HSE06 run on Na2PdC2 (space group P-3m1) finished: calculated band-gap energy = 1.54 eV [measured: smallest direct gap 2.09 eV (powder, diffuse reflectance)]
optB88-vdW run on Rb2Li2GeO4 (space group C2/m), on the lattice of Rb2Li2PbO4 finished: calculated band-gap energy = 1.38 eV